DFT results

Li2TaNbO6 (R3), at 10 GPa by rev-vdW-DF2 -> calculated smallest valence-to-conduction band gap at the same k-point 4.080 eV
ordered Al₀.₇₅Ga₀.₂₅N (Pm-3m, no. 221), external pressure of 3 GPa by GW (G₀W₀@PBE) -> calculated smallest valence-to-conduction band gap at the same k-point 3.615 eV [expt.: Al0.75Ga0.25N (alloy, wurtzite, P63mc): band gap = 5.25 eV (film, 300 K, deep-UV photoluminescence)]
ordered PbS₀.₅Se₀.₅, 2D sheet by DFT (PBE) -> avg. NN distance rNN 2.755 Å, thickness between the outermost atoms 2.805 Å, length of lattice vector a 4.321 Å, average distance from the Pb site to its 3 nearest neighbors 2.895 Å
GeSSe, 2D sheet by DFT (PBE) (remark: doubtful) -> E_vac − E_VBM 6.01 eV
CaH₂ (calcium dihydride) (P4₂/mnm, no. 136), external pressure of 16 GPa by DFT (PBE) -> lowest q = 0 optical phonon frequency ν_opt (minus sign if imaginary) -563.4 cm-1
Ni₃IrGe₂Si₂ (I4mm, no. 107) by CHGNet 0.3.0 (machine-learned potential) -> volume per atom 13.1 A^3/atom
KScRu₂O₆ (P4/mmm, no. 123) by DFT (PBE) -> lowest q = 0 optical phonon frequency ν_opt (minus sign if imaginary) -219.7 cm-1
dolomite CaMgC2O6 (R-3), -2.4% biaxial strain in the (0001) plane by DFT (PBEsol) -> (0001) out-of-plane strain 2.806 %
NbAs (niobium monoarsenide) (I4₁md, no. 109), ε_[001] = +2.4%, uniaxial by SevenNet-l3i5 (machine-learned potential) (remark: without LO-TO splitting) -> ω_max(Γ) 241 cm-1 [expt.: unstrained NbAs (non-centrosymmetric body-centred tetragonal (NbAs type), I41md): highest zone-centre phonon = 268.2 cm⁻¹ (single crystal, 300 K, polarized micro-Raman)]
infinite-layer CaCuO₂, +3.6% (001) biaxial strain by PW91 -> electronic density of states near the Fermi level (within about 0.2 eV) 0.217 states/eV per atom, average Fermi velocity 5.751 10⁵ m/s, strain energy Es 37.11 meV atom⁻¹, average in-plane stress (tensile positive) 13.13 GPa
Sr₃HfZr₂O₉ (Cmmm, no. 65) by DFT (PBEsol) (remark: doubtful) -> mh* (harmonic average over directions) 1.221 m₀
CuAu-I ordered InGaAs2 (P-4m2), at 6 GPa by DFT (PBEsol) -> length of lattice vector a 4.035 Å, c-axis lattice parameter 5.749 Å, density 5.932 g/cm³, avg. NN distance rNN 2.444 Å, minimum distance from As to its nearest neighbors 2.410 Å, d_max from As to its first coordination shell 2.548 Å
Ag6GaSb (Pmm2) by DFT (PBEsol) -> bulk modulus B0 103 GPa
Mg2ZnO3 (C2/m), -3% biaxial strain in the (010) plane, other dimensions held by DFT (PBEsol) -> mh* (harmonic average over directions) 1.293 m₀, strain energy Es 23.37 meV atom⁻¹, average in-plane stress (tensile positive) -13.80 GPa
RuCoNi (C2/m, no. 12) by r2SCAN meta-GGA -> enthalpy of formation 0.14 eV/atom
Ba3SrMo4O16 (P1), +0.75% biaxial strain in the (010) plane by r2SCAN meta-GGA (remark: doubtful) -> effective mass of electrons 2.51 m₀
YSc₂N₃ (P2₁/m, no. 11) by DFT (PBE) -> enthalpy of formation -1.81 eV/atom
ZnO (zinc monoxide) (P4/mmm, no. 123), +1.2% (001) biaxial strain by r2SCAN meta-GGA (remark: doubtful: so small a gap may close between the k-points) -> calculated VBM–CBM gap 0.04 eV [expt.: unstrained ZnO (phase not stated): band gap = 3.4 eV (bulk, experimental value)]
β-ferrous telluride by DFT-LDA (remark: doubtful: the cells may be in different spin or electronic states, so their differences needn't come from the stated change) -> bulk modulus B0 70 GPa
Fe₂Pd (P-3m1, no. 164), lattice parameters set to Fe₂Ni values by DFT (PBEsol) -> electronic density of states near the Fermi level (within about 0.2 eV) 1.311 states/eV per atom, average Fermi velocity 3.310 10⁵ m/s, spin polarization near EF 19.65 %, largest single-site spin moment (m_max) 0.560 μ_B
PbAs (P-6m2) by DFT (PBE) -> electronic density of states near the Fermi level (within about 0.2 eV) 0.627 states/eV per atom, average Fermi velocity 8.902 10⁵ m/s
LaPd₂Ge₂ (I4/mmm, no. 139), ε_[100] = +3%, uniaxial by SevenNet-0 (machine-learned potential) -> strain energy Es 3.825 meV atom⁻¹, uniaxial stress σ (positive in tension) 2.051 GPa
Pd2PtCo3O6 (C2/m), at 10 GPa by PW91 -> electronic density of states near the Fermi level (within about 0.4 eV) 0.316 states/eV per atom
GaAlPSb (R3m, no. 160), lattice parameters set to GaAlAsSb values by DFT (PBEsol) -> calculated VBM–CBM gap 0.00 eV